According to r²SCAN, Rb2Th4SbO4(AsO4)5 (space group C2) has a net spin moment of 0.0 μ_B/atom.
At the r2SCAN+rVV10 level, the neutral V_{Te} defect in Sb2 Sr9 Te6 (space group P-4m2, No. 115) (tellurium chemical potential at its upper limit) shows an energy of formation of 4.5 eV.
According to r2SCAN+rVV10, the (0001) face of Ba3 Na2 O4 (space group P-3m1, No. 164) (remark: the crystal distorts in a learned potential) has an ionization energy (IE) calculated with a semilocal XC functional of 2.45 eV and an electron affinity χ from a semilocal functional of -0.73 eV.
According to HSE06, ordered Ba1.5Sr1.5Mn2CrO9 (space group P321, No. 150) has a calculated smallest valence-to-conduction band separation at the same k-point of 0.57 eV.
At the r²SCAN level, O3 Sc1 Tl1 (space group R3c, No. 161) shows a net spin moment of 0.0 μ_B/atom.
At the rev-vdW-DF2 level, As2 Cs2 Ge1 (space group Ibam, No. 72) shows an atomic volume of 37 Å³/atom.
At the r²SCAN level, As3 Ba2 La5 S4 (space group I4/mmm, No. 139) shows a B0 of 64 GPa.
At the r2SCAN+rVV10 level, PbHfO3 (space group Pbam) shows an atomic volume of 14 Å³/atom. As measured, it has a volume of 14.12 Å³/atom (diffraction).
According to PBEsol, C4 V1 W3 (space group P63/mmc, No. 194) has a ΔEf of -0.2 eV per atom.
At the r²SCAN level, the (10-1) face of Mn1 O5 Sn2 (space group Cc, No. 9) (remark: may be polar) shows a surface formation energy of 1.2 J/m2.
According to HSE06+D3, Ga1 P1 S1 Zn1 (space group R3m, No. 160) has a calculated energy gap of 2.8 eV.
At the r²SCAN level, Pd5 Tl1 (space group Pmm2, No. 25) shows an atomic volume of 16 Å³/atom.
According to r²SCAN, the (001) face of Ba3 O10 Ru1 Sn2 Sr1 (space group P4/nmm, No. 129) (remark: on (001), O next to Ba, H to O) has a r2SCAN energy of H2O fragments coadsorbed on neighboring sites of -1.04 eV.
At the PBEsol level, Ge7 Ir3 (space group Im-3m, No. 229) shows a crystallographic density Dx of 11.03 g/cm3, a decomposition energy ΔEd (compound minus competing phases) of -39 meV per atom and a total density of states (TDOS) at EF of 0.09 per eV per atom.
According to r²SCAN, the (001) face of ordered MgW0.5Mo0.5N2 (space group Pbcm, No. 57) (remark: may be polar) has a surface formation energy of 3.8 J/m2.
At the r2SCAN+rVV10 level, Al2 Sr1 Te4 (space group P4/nbm, No. 125) shows a ΔEf of -1.0 eV per atom.
According to HSE06, Mg1 Ni1 O10 Ti3 Zr1 (space group P2/m, No. 10) has a calculated energy gap of 3.6 eV.
According to r²SCAN, the H_{i} defect in N43 Zr32 (space group P-1, No. 2) has a H–host binding energy for a single guest atom of 1.97 eV, a ΔV_rel(H_i) of 2.3 Å^3 and a change in the cell's net magnetic moment due to a single hydrogen interstitial of -1 μ_B.
At the RPBE against the same mixture relaxed again level, Ge3 Mn1 O24 P6 Sr2 (space group P-1, No. 2) (compare: mixture) shows a RPBE reaction energy for formation from the competing phases of 20 meV per atom.
At the r²SCAN level, aluminium arsenide shows a ΔEf of -0.6 eV per atom. As measured, AlAs (F-43m) has a formation enthalpy of -27 kcal/mol.
According to r²SCAN, the (21-31) surface of Mg2Cu3Ga (space group R-3m) has a surface formation energy of 1.4 J/m2.
At the HSE06 level, Ca2 In2 O5 (space group Pnma, No. 62) shows a ΔEf of -2.2 eV per atom.
According to r2SCAN+rVV10, Bi1 Cs1 Te2 (space group C2/c, No. 15) has a crystallographic density Dx of 5.18 g/cm3, a decomposition energy ΔEd (compound minus competing phases) of 95 meV per atom and a cohesive energy of the solid of 2.73 eV per atom.
According to HSE06, In2 Sb4 Sn1 Zn1 (space group I-42m, No. 121) has a calculated energy gap of 0.4 eV.